Simulation summary

CaCu5-type LaCo₅ by GGA-PBE -> V/N 14.5 Å^3/atom [expt.: volume 14.96 Å³/atom (diffraction)]